We ran MACE-MPA-0 (machine-learned potential) on tetragonal Ti6ZnAlC2 [P4/mmm] and found that its E_form is -0.56 eV atom⁻¹.
We ran PBEsol on YSb5O12 [R-3m] and found that its density ρ is 6.039 g/cm3, its mean nearest-neighbor separation is 2.020 Å, its a is 7.287 Å, its lattice constant c is 15.96 Å and its ⟨d⟩ from the Y site to its 12 NNs is 2.606 Å.
When trigonal ordered Ge0.2Si0.8C [P3m1] is calculated with GFN1-xTB (tight binding), the lowest zone-center optical phonon frequency (negative if imaginary) is 117.6 cm-1.
When stannite-type Cu2HgGeS4 is calculated with PBEsol, the V/N is 19.5 Å³ per atom. Measurements on it find a volume of 19.84 Å³/atom (diffraction).
We ran PBE on a sheet of ZrS2 (-1% biaxial strain in its plane) (remark: without LO-TO splitting) and found that its highest Γ-point phonon frequency is 340 cm-1.
When ScGe2GaTe5 [P3m1] is calculated with rev-vdW-DF2, the E_form is -0.42 eV atom⁻¹.
When tetragonal Co2Pt3Si10 [I4/mmm] (+2.4% equibiaxial strain in (001)) is calculated with SevenNet-l3i5 (machine-learned potential), the strain energy is 5.234 meV/atom and the mean in-plane stress σ_∥ (positive = tensile) is 2.261 GPa.
When hexagonal Ti2AlN [P6_3/mmc] (-1% equibiaxial strain in (0001)) is calculated with PBEsol, the V/N is 12.7 Å³ per atom.
When tetragonal ordered HgS0.2Te0.8 [I4/mmm] (lattice parameters set to Pb5STe4 values) is calculated with PBE, the density of states N(E) averaged over approximately E_F ± 0.2 eV is 0.720 states/eV per atom.
We ran PBEsol on monoclinic KLiMn3O6 [C2] (under 4 GPa) and found that its maximum site-projected spin moment is 3.404 μ_B.
When VTaSe4 [P-6m2] (-3% biaxial strain in the (0001) plane, other dimensions held) is calculated with r2SCAN, the total magnetic moment per atom is 0.15 μB per atom.
When tetragonal ScOBiS2 [P4/nmm] is calculated with PBE+D3(BJ), the direction-averaged hole mass m_h (harmonic mean) is 0.189 mₑ.
We ran PBEsol on CaAl2Si2-type BaCd2As2 and found that its isotropic shear modulus μ (Hill approximation) is 28.83 GPa, its VRH-averaged elastic modulus E is 72.85 GPa, its stiffness matrix element C11 is 96.30 GPa, its stiffness matrix element C12 is 29.69 GPa, its stiffness matrix element C13 is 30.63 GPa and its stiffness matrix element C33 is 87.82 GPa.
When cubic Cs2LiSbI6 [Fm-3m] is calculated with LDA, the E_form is -1.58 eV atom⁻¹.
When HfNbO4 [Pmn21] (on the lattice of HfTiO4) is calculated with PBE, the density of states N(E) averaged over approximately E_F ± 0.4 eV is 0.403 states/eV per atom.
We ran LDA on AlBAs2 [C2/m] and found that its density of states N(E) averaged over approximately E_F ± 0.2 eV is 0.256 states/eV per atom.
When Ir11Ni [P-6m2] (+1.2% uniaxial strain along [1-100]) is calculated with GFN1-xTB (tight binding), the V/N is 15.2 Å³ per atom.
When orthorhombic Si3Ge2Sn [Imm2] (-1.6% uniaxial deformation along [100]) is calculated with PBEsol, the a is 4.033 Å, the lattice constant b is 3.965 Å, the lattice constant c is 17.22 Å, the density ρ is 4.201 g/cm3, the mean nearest-neighbor separation is 2.426 Å and the shortest Si nearest-neighbour distance is 2.388 Å.
We ran rev-vdW-DF2 on hexagonal TaWSe2Te2 [P-6m2] and found that its a is 3.487 Å, its lattice constant c is 13.48 Å, its density ρ is 9.104 g/cm3, its mean nearest-neighbor separation is 2.673 Å, its shortest Te nearest-neighbour distance is 2.731 Å and its maximum distance from Te to its first-shell neighbors is 2.731 Å.
When trigonal S [P3_221] is calculated with HSE06, the calculated bandgap is 2.96 eV. When S (Fddd) is measured, the band gap is 2.5 eV.
We ran HSE06 on rhombohedral ordered In0.4Al0.6P0.4As0.6 [R3m] and found that its calculated bandgap is 1.69 eV.
We ran RPBE on rhombohedral LaYCr2O6 [R3] (under 7.5 GPa) and found that its calculated bandgap is 1.59 eV.
When Sr2NbSnO6 [I4/m] is calculated with PBEsol, the density of states N(E) averaged over approximately E_F ± 0.2 eV is 0.186 states/eV per atom.
When cubic CsPbBr3 [Pm-3m] (lattice parameters set to CsPbI3 values) is calculated with PBEsol, the isotropic shear modulus μ (Hill approximation) is 5.68 GPa, the VRH-averaged elastic modulus E is 13.62 GPa, the stiffness matrix element C11 is 19.30 GPa, the stiffness matrix element C12 is 1.65 GPa and the stiffness matrix element C44 is 4.20 GPa. When unstrained CsPbBr3 (Pnma) is measured, the Young's modulus is 15.8 GPa.